First-principles data

CeTe3, atomically thin sheet; MS2 (remark: doubtful); vacuum work function: 4.65 eV
M'-YTaO4 (space group P2/c, no. 13), under biaxial strain of +1.2% in the (010) plane; HSE06@PBE; theoretical band gap Eg: 5.92 eV; vs observed: YTaO4 (P2/c): optical gap = 5.1 eV (at an unstated temperature, from absorption and luminescence, on a powder)
trigonal ordered Mg0.5Zn0.5O (space group P3m1, no. 156); DFT (LDA); total-energy difference E − E_C2/m: 71.74 meV/atom
trigonal LaAgOSe (space group P3m1, no. 156), cell parameters taken from LaAgOTe; DFT-PBEsol; lowest optical-branch frequency at the BZ center (negative for an imaginary mode): 49.45 1/cm
manganochromite (MnCr2O4); DFT-PBE; atomic volume: 10.8 Å^3/atom; vs observed: volume = 10.72 Å³/atom (diffraction)
InAlN2 (space group P3m1), +1.5% uniaxial strain along [0001], other dimensions held; DFT (LDA); theoretical minimum direct band gap: 0.878 eV; vs observed: Al0.5In0.5N (alloy, wurtzite, P63mc): optical gap = 2.56 eV (film, sputtered on sapphire, degenerate n-type 10^20-10^21 cm-3, Burstein-Moss shifted)
InNO4 (space group P3221), -2% uniaxial strain along [11-20]; DFT-PBE; strain averaged over the two transverse directions: 0.502 %
trigonal ordered Ga0.5Al0.5N (space group P3m1, no. 156), under biaxial strain of +1% in the (0001) plane; SevenNet-l3i5 (machine-learned potential); energy relative to the unstrained structure: 2.820 meV/atom; mean in-plane stress σ∥ (positive = tensile): 3.986 GPa
BiSbTe3 (space group R3m), +6.75% shear strain between [11-20] and [1-100]; PBE+D3(BJ); energy relative to the unstrained structure: 13.66 meV/atom; shearing stress: 1.971 GPa
trigonal In2NAs (space group P3m1, no. 156), under biaxial strain of +1% in the (0001) plane; DFT-PBEsol; a-axis lattice constant: 3.904 angstrom; unit cell dimension c: 6.534 angstrom; volumetric mass density: 6.134 g cm⁻³; average distance from each atom to its closest neighbor: 2.298 angstrom; smallest first-neighbour distance of indium: 2.165 angstrom; maximum first-shell bond length around indium: 2.315 angstrom
cubic perovskite CaHfO3 (space group Pm-3m, no. 221); PBE0; theoretical band gap Eg: 6.05 eV
PtSe2, atomically thin sheet, biaxially strained in plane by -2%; DFT-r2SCAN; E_vac − E_VBM: 5.86 eV
AlInAu2Sb4 (space group P222); DFT (LDA); density of states within about 0.2 eV of the Fermi energy: 0.508 states/eV per atom
cubic Sr2TiFeO6 (space group Fm-3m, no. 225), cell parameters taken from Sr2HfFeO6; DFT-PBEsol; magnetic moment per atom: 0.20 Bohr magnetons per atom
CuZnF3 (space group Cmcm), at 16 GPa; DFT-PBE (remark: doubtful); density of states within about 0.2 eV of the Fermi energy: 0.179 states/eV per atom
t-Te, under biaxial strain of -1.5% in the (10-10) plane; r2SCAN+D4; energy relative to the unstrained structure: 2.330 meV/atom; mean in-plane stress σ∥ (positive = tensile): -0.697 GPa